We ran r2SCAN+rVV10 on Bi4La5S (space group Immm, no. 71) and found that its formation energy is -1.5 eV atom⁻¹. We ran DFT (r2SCAN) on Rh6Zn5Ga (space group Cmmm) and found that its absorptive part of the interband relative permittivity at 0.5 eV is 25, its absorptive part of the interband relative permittivity at 0.75 eV is 14, its absorptive part of the interband relative permittivity at 1 eV is 12, its absorptive part of the interband relative permittivity at 1.25 eV is 10, its absorptive part of the interband relative permittivity at 1.5 eV is 9.1 and its absorptive part of the interband relative permittivity at 2 eV is 12. When In3Sc9N2 (space group P-3m1, no. 164) is calculated with DFT (r2SCAN), the shortest Sc–N bond length is 2.22 Å and the shortest Sc–In bond length is 3.17 Å. We ran hybrid DFT (HSE06) on Fe2HfThH6 (space group R-3m, no. 166) and found that its calculated band gap is 1.4 eV. We ran r2SCAN+rVV10 on ReRbCl6 (space group R-3, no. 148) and found that its formation energy is -1.3 eV atom⁻¹. When ZnCo8Hf3 (space group R3m, no. 160) is calculated with DFT (r2SCAN), the bandgap calculated with spin–orbit coupling (SOC) is 0.00 eV. We ran DFT (r2SCAN) on Rb2AgBiF6 (space group P21/c) and found that its mean atoms-in-molecules (AIM) basin volume for Rb is 26.5 Å3, its mean atoms-in-molecules (AIM) basin volume for Ag is 20.0 Å3, its mean atoms-in-molecules (AIM) basin volume for Bi is 17.3 Å3 and its mean atoms-in-molecules (AIM) basin volume for F is 17.1 Å3. When Rh4YLaSi4 (space group P4/mmm, no. 123) is calculated with DFT (r2SCAN), the width of the photon-energy range with hyperbolic dispersion is 0.00 eV and the average interband ε₂ between 800 and 2500 nm is 33. When Ni2MnP (space group Pnma, no. 62) is calculated with DFT (r2SCAN), the Ni quadrupolar coupling constant CQ (absolute value) is 14.3 MHz, the highest zero-field quadrupole resonance frequency of the Ni nuclei is 7.27 MHz, the electric field gradient Vzz at P is 1.46 ×10²¹ V/m² and the EFG asymmetry (P) is 0.56. When PuYK2Se4 (space group P2/m, no. 10) is calculated with r2SCAN+rVV10, the magnetization M is 0.6 μB/atom. We ran DFT (r2SCAN) on Au5Pd6Ti (space group Cmmm, no. 65) and found that its width of the photon-energy range with hyperbolic dispersion is 0.00 eV and its average interband ε₂ between 800 and 2500 nm is 45. When Nb4Mg2K2O13 (space group C2/m, no. 12) is calculated with DFT (r2SCAN), the occupation n_3p per K atom is 6.0, the mean energy of the filled potassium 3p states measured from the valence band edge is -10.96 eV, the occupation n_4d per Nb atom is 2.6, the mean energy of the filled niobium 4d states measured from the valence band edge is -3.20 eV, the occupation n_2p per O atom is 5.0 and the mean energy of the filled oxygen 2p states measured from the valence band edge is -1.87 eV. When WMo (space group Cm) is calculated with DFT (r2SCAN), the rigidity modulus is 144 GPa, the Young's modulus of elasticity is 371 GPa, the Poisson's ratio (μ) is 0.29, the calculated density is 14.7 g/cm^3, the bulk modulus under hydrostatic loading is 296 GPa and the universal elastic anisotropy index is 0.10. When VAl2Br8 (space group C2/c, no. 15) is calculated with r2SCAN+U+rVV10, the effective hole mass parallel to b is 16 m0. We ran DFT (r2SCAN) on Ga3La5 (space group I4/mcm, no. 140) and found that its volume per atom is 30 Å³/atom. In experiments on Ga3La5 (P4/ncc), the volume is 30.02 Å³/atom (diffraction). We ran r2SCAN+rVV10 on Tl3Ce2MnS6 (space group C2/m) and found that its mean atoms-in-molecules (AIM) basin volume for Tl is 29.5 Å3, its mean atoms-in-molecules (AIM) basin volume for Ce is 19.1 Å3, its mean atoms-in-molecules (AIM) basin volume for Mn is 12.4 Å3 and its mean atoms-in-molecules (AIM) basin volume for S is 28.1 Å3. When VNbTa2 (space group P4/mmm, no. 123) is calculated with DFT (r2SCAN), the real relative permittivity (n² − k²) at 633 nm is -2.1 and the optical dielectric constant (imaginary part, 633 nm) is 17. When Pt2AgGe4 (space group C2/m) is calculated with DFT (r2SCAN), the lightness in the CIE L*a*b* color space is 81, the CIE a* is 4, the CIELAB b* is 6 and the metric chroma C*ab is 7. When LaF3 (lanthanum fluoride) (space group Pmmn, no. 59) is calculated with DFT (r2SCAN), the formation energy is -4.4 eV atom⁻¹. As measured, LaF3 (P-3c1) has a formation enthalpy of -1700 kJ/mol (298.15 K, fluorine bomb calorimetry). We ran DFT (r2SCAN) on Cu3Ru6Sb8 (space group P-3m1, no. 164) and found that its occupation n_4d per Ru atom is 7.6, its DOS-weighted average of E − EF over occupied Ru 4d states is -2.67 eV, its occupation n_3d per Cu atom is 9.7, its DOS-weighted average of E − EF over occupied Cu 3d states is -3.21 eV, its occupation n_5s per Sb atom is 1.6 and its DOS-weighted average of E − EF over occupied Sb 5s states is -10.07 eV. We ran r2SCAN+rVV10 on La8SbP3Te4 (space group R-3m, no. 166) and found that its formation energy is -1.9 eV atom⁻¹. We ran hybrid DFT (HSE06) on BiCoTi (space group F-43m, no. 216) and found that its calculated band gap is 1.1 eV. We ran r2SCAN shifted to the HSE06 gap on Li2LaTbO2Se2 (space group P4mm) and found that its n∞ is 2.25, its electronic dielectric constant is 5.07, its optical constant n at 589 nm is 2.34, its long-wavelength birefringence is 0.082, its birefringence Δn at 589 nm is 0.096 and its V-number is 19. When Mg3WO6 (space group P21/c) is calculated with DFT (r2SCAN), the rigidity modulus is 89.2 GPa, the Young's modulus of elasticity is 225 GPa, the Poisson's ratio (μ) is 0.26, the calculated density is 5.74 g/cm^3, the bulk modulus under hydrostatic loading is 153 GPa and the universal elastic anisotropy index is 0.13. When C2H4LiN5O6 (space group C2/c, no. 15) is calculated with r2SCAN+rVV10, the Bader partial charge averaged over Li sites is 0.92 e, the Bader partial charge averaged over C sites is 1.44 e, the Bader partial charge averaged over O sites is -0.73 e, the Bader partial charge averaged over N sites is -0.38 e and the Bader partial charge averaged over H sites is 0.62 e. When CuKCs2Cl6 (space group Fm-3m, no. 225) is calculated with hybrid DFT (HSE06), the largest sphere-integrated Cu moment magnitude is 0.88 μ_B and the largest sphere-integrated Cl moment magnitude is 0.15 μ_B. When Cu2RhSeS2 (space group C2/m) is calculated with DFT (r2SCAN), the electric field gradient Vzz at Rh is -1.69 ×10²¹ V/m², the EFG asymmetry (Rh) is 0.90, the electric field gradient Vzz at Se is 4.01 ×10²¹ V/m² and the EFG asymmetry (Se) is 0.65. When AlRhNb6 (space group Pm-3, no. 200) is calculated with DFT (r2SCAN), the formation energy is -0.3 eV atom⁻¹. When Cu2CmO4 (space group I4_1/a, no. 88) is calculated with DFT (r2SCAN), the convex hull distance ΔE_hull is 0.0 meV/atom, the atomisation energy per atom is 5.07 eV atom⁻¹, the calculated density is 9.09 g/cm^3, the M_tot is 0.00 μB per formula unit and the formation energy with SOC is -1.785 eV atom⁻¹. We ran r2SCAN+rVV10 on AuPdBaSb2 (space group P2_1/m, no. 11) and found that its occupation n_5s per Sb atom is 1.7, its DOS-weighted average of E − EF over occupied Sb 5s states is -9.46 eV, its occupation n_5p per Sb atom is 3.8 and its DOS-weighted average of E − EF over occupied Sb 5p states is -3.10 eV. When CoMn5P6O24 (space group P1, no. 1) is calculated with r2SCAN+U, the single-crystal elastic constant C44 is 63.0 GPa, the single-crystal elastic constant C55 is 60.2 GPa, the single-crystal elastic constant C66 is 25.0 GPa, the single-crystal elastic constant C14 is 2.7 GPa, the single-crystal elastic constant C15 is -4.2 GPa and the single-crystal elastic constant C16 is -15.7 GPa. We ran DFT (r2SCAN) on Y2Ti2O5S2 (YTOS) (space group I4/mmm, no. 139) and found that its Bader partial charge averaged over Y sites is 2.13 e, its Bader partial charge averaged over Ti sites is 2.33 e, its Bader partial charge averaged over O sites is -1.25 e and its Bader partial charge averaged over S sites is -1.33 e.